C2H2BF3IN (P21/c): theory against experiment

Volume
- calculated, r2SCAN+rVV10: 13.78 Å³/atom
- lab: 14.87 Å³/atom (173 K, diffraction)